| Crystal | Space group | System | Method | Remark | Result | experiment |
|---|---|---|---|---|---|---|
| rhombohedral B2AsSb | R3m, rhombohedral | uniaxial strain ε = +1.5% along [0001] | DFT-LDA | - | me* 0.29 m_e | - |
| hexagonal CuS | P63/mmc, hexagonal | - | PET-OMat-S (machine-learned potential) | without LO-TO splitting | maximum zone-center phonon frequency (no LO-TO splitting) 252 cm⁻¹ | CuS (hexagonal, P63/mmc): highest zone-centre phonon = 474 cm⁻¹ (film, Raman spectroscopy) |